First-principles data

Sc-Mn-Fe compound Sc<sub>2</sub>Mn<sub>3</sub>Fe (space group Cmcm, No. 63) by DFT-r2SCAN → formation energy from the elements -0.07 eV per atom
zinc indium telluride ZnIn<sub>2</sub>Te<sub>4</sub> (space group I-4, No. 82) by r2SCAN+rVV10 → formation energy from the elements -0.47 eV per atom
Sr<sub>3</sub>Ga<sub>3</sub>NbSi<sub>2</sub>O<sub>14</sub> (space group P321, No. 150) by DFT-r2SCAN → formation energy from the elements -2.89 eV per atom
molybdenum manganese arsenide MoMnAs<sub>2</sub> (space group Pmn2<sub>1</sub>, No. 31) by DFT-r2SCAN → formation energy from the elements -0.34 eV per atom
Heusler Fe<sub>2</sub>MnAl, without spin polarization by DFT-r2SCAN → formation energy from the elements 0.32 eV per atom
calcium cadmium sulfide Ca<sub>4</sub>CdS<sub>5</sub> (space group R3m, No. 160) by DFT-HSE06 → formation energy from the elements -1.77 eV per atom
orthorhombic MgGeN<sub>2</sub> by DFT-r2SCAN → formation energy from the elements -0.73 eV per atom
orthorhombic perovskite TbFeO<sub>3</sub> by DFT-r2SCAN → formation energy from the elements -2.83 eV per atom; vs experiment: formation enthalpy = -1384 kJ/mol (compiled experimental thermochemistry)
ThSiTe (space group I4/mmm) by r2SCAN+rVV10 → formation energy from the elements -1.02 eV per atom
LuSnSbO<sub>6</sub> (space group P312, No. 149) by DFT-r2SCAN → formation energy from the elements -2.33 eV per atom
scandium rhodium selenide ScRhSe (space group F-43m, No. 216) by DFT-r2SCAN → formation energy from the elements -1.17 eV per atom
HgZn2Se3 (space group Cc) by DFT-r2SCAN → formation energy from the elements -0.64 eV per atom
Sr-Au-Ga compound SrAuGa (space group Imm2, No. 44) by DFT-r2SCAN → formation energy from the elements -0.73 eV per atom
zirconium vanadium carbide Zr<sub>2</sub>V<sub>2</sub>C<sub>3</sub> (space group R-3m, No. 166) by DFT-r2SCAN → formation energy from the elements -0.66 eV per atom
lutetium zinc iron oxide LuZnFeO<sub>4</sub> (space group C2/m, No. 12) by DFT-HSE06 → formation energy from the elements -2.38 eV per atom
Cu<sub>2</sub>CoSiO<sub>5</sub> (space group C2/m, No. 12) by r2SCAN+U → formation energy from the elements -1.67 eV per atom
CsNbB<sub>2</sub>O<sub>6</sub> (space group Pmn2<sub>1</sub>, No. 31) by DFT-HSE06 → formation energy from the elements -2.61 eV per atom
tin telluride Sn<sub>2</sub>Te<sub>3</sub> (space group R-3m, No. 166) by optB86b-vdW → formation energy from the elements -0.21 eV per atom
K<sub>3</sub>BAs<sub>2</sub> (space group C2/c, No. 15) by DFT-r2SCAN → formation energy from the elements -0.51 eV per atom
Ba3HfNb4O15 (space group P4bm) by r2SCAN+rVV10 → formation energy from the elements -3.27 eV per atom
vanadium oxide V<sub>12</sub>O<sub>29</sub> (space group C2/m, No. 12) by r2SCAN+U → formation energy from the elements -2.29 eV per atom
Y<sub>2</sub>O<sub>2</sub>(O<sub>2</sub>) (space group C2/m, No. 12) by DFT-r2SCAN → formation energy from the elements -3.23 eV per atom
calcium tin selenide Ca<sub>2</sub>SnSe<sub>4</sub> (space group Cmmm, No. 65) by r2SCAN+rVV10 → formation energy from the elements -1.47 eV per atom
AgMgFeF6 (space group P-31c) by DFT-HSE06 → formation energy from the elements -2.67 eV per atom
Y-Pt-Sn compound Y<sub>2</sub>PtSn (space group P2<sub>1</sub>/m, No. 11) by r2SCAN+rVV10 → formation energy from the elements -1.12 eV per atom
Fe2TiAl (space group Fm-3m) by DFT-r2SCAN → formation energy from the elements -0.26 eV per atom
perovskite CaRuO<sub>3</sub> by DFT-r2SCAN → formation energy from the elements -2.08 eV per atom
RhPdSb (space group P4/nmm) by DFT-r2SCAN → formation energy from the elements -0.46 eV per atom
PdCu3Au4 (space group P4/mmm) by DFT-r2SCAN → formation energy from the elements -0.08 eV per atom
1T-GeS<sub>2</sub> (space group P-3m1, No. 164) by r2SCAN+rVV10 → formation energy from the elements -0.29 eV per atom; vs experiment: GeS2 (P21/c): formation enthalpy = -125 kJ/mol (at 298 K, by fluorine bomb calorimetry)
gadolinium ruthenium oxide Gd<sub>3</sub>RuO<sub>7</sub> (space group Cmc2<sub>1</sub>, No. 36) by DFT-r2SCAN → formation energy from the elements -2.96 eV per atom
antiperovskite MgCo<sub>3</sub>C (space group Pm-3m, No. 221) by DFT-r2SCAN → formation energy from the elements 0.05 eV per atom